At the DFT-r2SCAN level, Rh2CoAl3 (P-3m1) shows a cell volume per atom of 12.6 Å^3/atom. At the SevenNet-l3i5 (machine-learned potential) level, NdTeSe2O (P4/nmm) shows a bulk modulus K of 59 GPa. According to DFT-r2SCAN, AuIrTi4 (#123) has a density of states N(E) averaged over approximately EF ± 0.2 eV of 0.452 states/eV per atom, an intraband plasma frequency ωp (isotropic average) of 3.368 eV, an ab-plane unscreened plasma frequency of 3.763 eV, an intraband plasma frequency ωp (E ∥ c) of 2.389 eV, a direction-averaged ρλ of 17.21 10⁻¹⁶ Ω m² and a ρλ figure of merit for basal-plane transport of 13.96 10⁻¹⁶ Ω m². At the SevenNet-0 (machine-learned potential) level, AgICl6 (Fm-3m) shows a longitudinal wave velocity of the polycrystalline aggregate of 3.383 km s⁻¹, a vt (polycrystal) of 0.917 km s⁻¹ and a ΘD (elastic) of 94.93 K. At the DFT-r2SCAN level, AlNi5 (#65) (-4.5% strain along the [001] axis, no transverse cell relaxation) shows a softest optical mode frequency at q = 0 (negative if unstable) of 186.9 cm⁻¹. At the DFT-PBEsol level, NbO12Yb6 (#148) (remark: without LO-TO splitting) shows a highest optical phonon frequency at Γ of 734 cm⁻¹. In experiments on Na2O (Fm-3m), the volume is 14.25 Å³/atom (diffraction). According to DFT-r2SCAN, antifluorite sodium oxide has a cell volume per atom of 13.8 Å^3/atom. At the DFT-PBEsol level, Cu2CaGeTe4 (I-42m) shows a cell volume per atom of 29.5 Å^3/atom.